First-principles data

At the PBEsol level, Hf6SnGeN2 [C2/m, monoclinic] (2 + 2 superlattice) shows a DOS within ~0.4 eV of E_F of 0.428 states/eV per atom. At the HSE06 level, InB2 [P6/mmm, hexagonal] shows a bulk elastic modulus of 137 GPa. At the PET-OMAD-S (machine-learned potential) level, VAgAu [C2/m, monoclinic] (2 + 2 superlattice) shows a G_H of 54.80 GPa, a Young's modulus (Voigt–Reuss–Hill average) of 144.3 GPa, a polycrystalline Poisson's ratio ν (Hill average) of 0.317, a polycrystalline P-wave velocity of 4.023 km/s, an isotropic aggregate V_S of 2.085 km/s and a Debye temperature from elastic wave velocities of 277.9 K. At the WC level, MoWPt2Pd2 [Pmm2, orthorhombic] (1 + 1 superlattice) shows a DOS within ~0.4 eV of E_F of 0.589 states/eV per atom. According to rev-vdW-DF2, Ga2Bi2SeS [P2/m, monoclinic] (2 + 2 superlattice) has an atomic volume of 28 Å3/atom. According to TM, VNi3 [Pmmn, orthorhombic] (remark: doubtful: it includes the strain energy of another functional's geometry) has an E_form of -0.2 eV/atom. At the PBEsol level, LaYFe2C4 [P1, triclinic] (1 + 1 superlattice) (remark: doubtful) shows a calculated band gap of 0.0 eV. According to PBEsol, RuWO4 [P-421m, tetragonal] (2 + 2 superlattice) has a G_H of 108.6 GPa, a Young's modulus (Voigt–Reuss–Hill average) of 289.7 GPa, a polycrystalline Poisson's ratio ν (Hill average) of 0.334, a polycrystalline P-wave velocity of 6.960 km/s, an isotropic aggregate V_S of 3.475 km/s and a Debye temperature from elastic wave velocities of 526.1 K. According to SevenNet-0 (machine-learned potential), La2Pd2Ga4SiGe [Pmm2, orthorhombic] (1 + 1 superlattice) has an atomic volume of 20 Å3/atom. At the MS-B86bl level, OsRuN4 [P2/m, monoclinic] (1 + 1 superlattice) shows an atomic volume of 9 Å3/atom. At the r²SCAN+rVV10 level, a freestanding sheet of SnAt2 (two layers, parallel, At over Sn) shows an ionization potential (IP) of 5.5 eV. According to r2SCAN, HfZrSiGeSe8 [I-4, tetragonal] (1 + 1 superlattice) has an E_form of -0.8 eV/atom. According to BEEF-vdW, USbSe [P4/nmm, tetragonal] (remark: doubtful: it includes the strain energy of another functional's geometry) has an E_form of -0.9 eV/atom. According to vdW-DF2, SnGeSi2C2 [Pmm2, orthorhombic] (2 + 2 superlattice) has an atomic volume of 17 Å3/atom. At the rMS-RPBEl level, RhPtAg [P2/m] (1 + 1 superlattice) shows an E_form of 0.1 eV/atom. At the r2SCAN level, Y5C [R-3m, rhombohedral] shows an E_form of -0.2 eV/atom. According to PET-MAD-S 1.6 (machine-learned potential), RuAl2 [Pnma, orthorhombic] has an E_form of -0.7 eV/atom. According to PBEsol, Y2Co3Ru3Ni4 [P6/mmm, hexagonal] (1 + 1 superlattice) has a calculated band gap of 0.0 eV. At the PBEsol level, CuAgAl2O4 [R-3m] (1 + 1 superlattice) shows a CBM effective mass of 0.72 m_0. According to MS-B86bl, PtNi4 [I4/m, tetragonal] has an atomic volume of 12 Å3/atom. At the PBEsol level, CsCl-type CoAl shows an atomic volume of 11 Å3/atom. At the PET-OMat-S (machine-learned potential) level, HfRh2As2 [P-3m1, trigonal] shows a bulk elastic modulus of 143 GPa. According to PET-OMAD-S (machine-learned potential), Cu2GeSe3 [Cc, monoclinic] has an atomic volume of 21 Å3/atom. As measured, it has a volume of 21.48 Å³/atom (293 K, diffraction). According to PBEsol, BaMgPb [Pnma, orthorhombic] has an E_form of -0.5 eV/atom. According to SCAN, rutile-type WO2 has a DOS within ~0.4 eV of E_F of 0.291 states/eV per atom. At the r2SCAN level, Ba2MgZnN [P4/mmm, tetragonal] shows a lattice parameter a of 5.787 Å, a lattice constant c of 4.118 Å, a mass density of 4.556 g/cm^3, a ⟨d_NN⟩ of 2.691 Å and an average distance from Ba to its 2 nearest neighbors of 2.894 Å. According to PET-OMAD-S (machine-learned potential), W2Pd4CdAu [R-3m, rhombohedral] (2 + 2 superlattice) has an E_form of 0.0 eV/atom. According to r2SCAN, Mg2ZrTiO6 [R3, rhombohedral] (1 + 1 superlattice) has an atomic volume of 11 Å3/atom. According to MACE-MPA-0 (machine-learned potential), In3AsSb2 [F222, orthorhombic] has an atomic volume of 27 Å3/atom. At the LAK level, NaLiTiCrSe4 [P2, monoclinic] (2 + 2 superlattice) shows a spin polarization P close to the Fermi level of 97.18 % and a max. atomic spin moment m_s of 3.257 μB. According to SevenNet-0 (machine-learned potential), zinc blende ScN [F-43m, cubic] has a bulk elastic modulus of 150 GPa. Measurements on ScN (Fm-3m) find a bulk modulus of 221 GPa (powder, synchrotron XRD in a diamond anvil cell to 53.9 GPa). According to vdW-DF-C09, VWO4 [Pmn21, orthorhombic] (2 + 2 superlattice) has a DOS within ~0.4 eV of E_F of 0.475 states/eV per atom, a spin polarization P close to the Fermi level of 34.54 % and a max. atomic spin moment m_s of 1.593 μB.